DFT results

1. SnSi5 in C222, No. 21, fixed GeSi5 cell: HSE06 calculated bandgap energy 0.73 eV
2. plattnerite (PbO2), ε_biax = +1% in the (001) plane: SCAN+rVV10 calculated bandgap energy 0.00 eV [expt.: unstrained PbO2 (β, P42/mnm): optical gap 1.7 eV]
3. Mg2CoAs2O8 in P-1, No. 2: HSE06 calculated bandgap energy 4.07 eV
4. BaNiCu2 in R3m, No. 160, ε_biax = +2% in the (0001) plane: LDA calculated bandgap energy 0.00 eV
5. MgCd2Zn3S6 in P3m1, No. 156, ε_biax = +2% in the (11-20) plane: evGW@r²SCAN calculated bandgap energy 2.85 eV
6. WMoS4 in Cm: LDA calculated bandgap energy 0.87 eV [expt.: WMoS4 (alloy, P63/mmc): band gap 1.4 eV (photoluminescence at ambient conditions)]
7. SeO3 in P-42_1c, No. 114: r2SCAN calculated bandgap energy 3.07 eV
8. Pt5Cu3 in Cmmm, No. 65: HSE06 calculated bandgap energy 0.00 eV